Computed values

| Compound | Symmetry | Case | Functional | Result | experiment |
|---|---|---|---|---|---|
| YAuSe2 | C2/m, No. 12 | - | evGW0@PBEsol | calculated smallest valence-to-conduction band gap at the same k-point 3.467 eV | - |
| Li2HgSnSeTe3 | Cm, No. 8 | uniaxial strain ∥ [010]: +1.6% | GW (G₀W₀@r²SCAN) | calculated smallest valence-to-conduction band gap at the same k-point 1.425 eV | - |
| PtS2Cl6 | P-1, No. 2 | at 2 gigapascals | optB88-vdW | calculated smallest valence-to-conduction band gap at the same k-point 1.714 eV | - |
| Ga2AlP2As | Imm2, No. 44 | - | GGA-PBEsol | calculated smallest valence-to-conduction band gap at the same k-point 1.662 eV | - |
| In3Ga2Al2As7 | R3m | on the lattice of In3Ga2Al2P7 | PBE0 | calculated smallest valence-to-conduction band gap at the same k-point 1.967 eV | - |
| LiTiPtTl | F-43m | - | HSE | calculated smallest valence-to-conduction band gap at the same k-point 1.844 eV | - |
| AgTlS | Pnma, No. 62 | - | HSE | calculated smallest valence-to-conduction band gap at the same k-point 1.088 eV | - |
| MgBiO3 | R-3 | +1% biaxial strain in the (10-10) plane | HISS | calculated smallest valence-to-conduction band gap at the same k-point 3.057 eV; E(ε) − E(0) 2.310 meV per atom; ⟨σ_∥⟩ (tension positive) 2.787 GPa | - |
| Zn2TiO4 | Fd-3m, No. 227 | at the lattice parameters of Zn2HfO4 | HSE | calculated smallest valence-to-conduction band gap at the same k-point 4.856 eV | unstrained Zn2TiO4 (cubic inverse spinel, Fd-3m): optical gap = 3.44 eV (direct Tauc plot, phase assigned within multiphase powder, diffuse reflectance Tauc plot) |
| CsGeSe3 | P-1, No. 2 | at the lattice parameters of CsSnSe3 | GGA-PBEsol | calculated smallest valence-to-conduction band gap at the same k-point 1.187 eV | - |
| Sb4Te4SeS | P2/m, No. 10 | - | HISS | calculated smallest valence-to-conduction band gap at the same k-point 0.539 eV | - |
| LiCa2AsO | P4/mmm, No. 123 | at the lattice parameters of LiCa2PO | HSE | calculated smallest valence-to-conduction band gap at the same k-point 0.949 eV | - |
| Zn2SiO4-V | Imma | - | r²SCANh | calculated smallest valence-to-conduction band gap at the same k-point 4.106 eV | Zn2SiO4 (willemite, R-3): band gap = 5.4 eV |
| Ge2ZrTiO8 | Cmm2, No. 35 | at the lattice parameters of Hf2ZrTiO8 | GGA-PBEsol | calculated smallest valence-to-conduction band gap at the same k-point 1.483 eV | - |
| InSbO3 | R3m, No. 160 | at 4.5 gigapascals | DD-PBE0 | calculated smallest valence-to-conduction band gap at the same k-point 5.556 eV | - |
| Al2SbBi | I-42d | on the lattice of Ga2SbBi | LDA | calculated smallest valence-to-conduction band gap at the same k-point 0.846 eV | - |
| CdZn7Se2Te6 | Pmm2, No. 25 | biaxial ε_∥ = +1.6%, (010) plane | r²SCAN | calculated smallest valence-to-conduction band gap at the same k-point 1.301 eV | - |
| HgZn5S6 | P3m1, No. 156 | - | r²SCAN+rVV10 | calculated smallest valence-to-conduction band gap at the same k-point 1.327 eV | - |
| Cd3Hg2S4Te | Imm2 | - | r²SCAN50 | calculated smallest valence-to-conduction band gap at the same k-point 2.948 eV | - |
| Ga2AlBN4 | P-42m | +1.5% biaxial strain in the (001) plane | DD-r²SCANH | calculated smallest valence-to-conduction band gap at the same k-point 4.656 eV | - |
| Ba3Sc2S6 | I4/mmm, No. 139 | - | HSE | calculated smallest valence-to-conduction band gap at the same k-point 1.981 eV | - |
| Ca4SeTe3 | Cmmm | +3% uniaxial strain along [010], other dimensions held | GGA-PBEsol | calculated smallest valence-to-conduction band gap at the same k-point 1.433 eV | - |
| GaAl2N3 | Cmc2_1, No. 36 | - | HISS | calculated smallest valence-to-conduction band gap at the same k-point 5.736 eV | GaAl2N3 (alloy, P63mc): band gap = 4.87 eV (film, optical transmittance and reflectance) |
| SnF3 | Fm-3m, No. 225 | - | WC | calculated smallest valence-to-conduction band gap at the same k-point 3.231 eV | - |
| α-SrSiO3 | C2/c, No. 15 | biaxial ε_∥ = +1.6%, (100) plane | r²SCAN50 | calculated smallest valence-to-conduction band gap at the same k-point 9.604 eV | - |
| Ba3AsCl3 | Pm-3m, No. 221 | - | HSE | calculated smallest valence-to-conduction band gap at the same k-point 1.667 eV | - |
| B1 YN | - | uniaxial ε_[001] = +3%, ε_⊥ = 0 | QSGW | calculated smallest valence-to-conduction band gap at the same k-point 1.916 eV | unstrained YN (Fm-3m): smallest direct gap = 1.45 eV (powder, optical absorption edge) |
| CaY2SnO6 | R3, No. 146 | +4.5% (10-10) biaxial strain, out-of-plane dimension fixed | GW (G₀W₀@PBE) | calculated smallest valence-to-conduction band gap at the same k-point 4.737 eV | - |
| ordered Mg0.5Zn0.5O | P-6m2, No. 187 | uniaxial strain ∥ [1-100]: +0.8% | HSE | calculated smallest valence-to-conduction band gap at the same k-point 3.767 eV | Mg0.5Zn0.5O (alloy, P63mc): band gap = 4.5 eV (film) |
| KCdF2Br | P4/mmm, No. 123 | - | r²SCANh | calculated smallest valence-to-conduction band gap at the same k-point 4.820 eV | - |
| Zn2SnO4 | Cmmm, No. 65 | - | OFR2 | calculated smallest valence-to-conduction band gap at the same k-point 0.838 eV | - |
| HfPt2Se5Te | P3m1, No. 156 | biaxial ε_∥ = -2.4%, (0001) plane | HISS | calculated smallest valence-to-conduction band gap at the same k-point 1.653 eV | - |